Cs2KCrF6 (Fm-3m): calculated and measured properties

### Volume
| source | value | notes |
|---|---|---|
| PBEsol+U | 18.02 Å³/atom | calculated |
| r2SCAN+U | 18.19 Å³/atom | calculated |
| MS-B86bl | 19.94 Å³/atom | calculated |
| DFT-PBEsol | 17.87 Å³/atom | calculated |
| r2SCAN+rVV10 | 17.73 Å³/atom | calculated |
| PBE+U | 19.34 Å³/atom | calculated |
| hybrid DFT (HSE06) | 18.66 Å³/atom | calculated |
| r2SCAN+U+rVV10 | 17.73 Å³/atom | calculated |
| DFT (r2SCAN) | 18.16 Å³/atom | calculated |
| LDA+U | 16.74 Å³/atom | calculated |
| DFT-PBE | 19.17 Å³/atom | calculated |
| MACE-MPA-0 (machine-learned potential) | 19.89 Å³/atom | calculated |
| HSEsol | 17.72 Å³/atom | calculated |
| expt. | 18.25 Å³/atom | diffraction |

### Lattice constant a
| source | value | notes |
|---|---|---|
| DFT (r2SCAN) | 8.989 Å | calculated |
| DFT-PBEsol | 8.942 Å | calculated |
| PBE+U | 9.179 Å | calculated |
| hybrid DFT (HSE06) | 9.071 Å | calculated |
| expt. | 9.004 Å | diffraction |